First-principles data

HSE gives Pb4CdS2Te3 (space group Cm) a computed smallest valence-to-conduction band gap at the same k-point of 1.177 eV.
DD-r²SCANH gives C6H12Cl2HgN4Se3 (space group No. 2) a computed smallest valence-to-conduction band gap at the same k-point of 4.613 eV.
r²SCAN+D3(BJ) predicts that C6H3Cl3 (space group No. 15) (at 2 GPa) has a computed smallest valence-to-conduction band gap at the same k-point of 3.539 eV.
LDA gives SeOI2 (space group No. 59) a computed smallest valence-to-conduction band gap at the same k-point of 1.240 eV.
r²SCAN gives Ba3V2O8 (space group R-3m) (+1% uniaxial strain along [1-100]) a computed smallest valence-to-conduction band gap at the same k-point of 4.299 eV. In the lab, unstrained Ba3V2O8 (R-3m) shows a band gap of 3.8 eV (powder, diffuse reflectance).
MN12-SX predicts that Sb2AsS2 (space group No. 12) ((100) biaxial strain, ε∥ = +4.5%, ε⊥ = 0) has a computed smallest valence-to-conduction band gap at the same k-point of 1.020 eV.
HSE predicts that ZnBiNO (space group No. 129) (at 12 GPa) has a computed smallest valence-to-conduction band gap at the same k-point of 1.641 eV and a median energy of optical transitions of 5.538 eV.
HSE gives Zn3SeTe2 (space group No. 9) a computed smallest valence-to-conduction band gap at the same k-point of 2.172 eV.
r²SCAN0 gives InSb3S3Te3 (space group Pm) a computed smallest valence-to-conduction band gap at the same k-point of 1.548 eV.
sX-LDA predicts that Al2TeSe (space group P3m1) has a computed smallest valence-to-conduction band gap at the same k-point of 1.854 eV.
HSE predicts that the mercury tantalum oxide HgTa2O6 (space group No. 136) has a computed smallest valence-to-conduction band gap at the same k-point of 3.962 eV.
HSE gives stannite Cu2HgGeS4 (space group No. 121) (ε_biax = -1% in the (100) plane) a computed smallest valence-to-conduction band gap at the same k-point of 1.155 eV, an E(ε) − E(0) of 1.025 meV per atom and a half-trace of the in-plane stress tensor (compression negative) of -0.809 GPa. Experiment gives unstrained Cu2HgGeS4 (high-temperature orthorhombic, Pmn21) a band gap of 1.6 eV.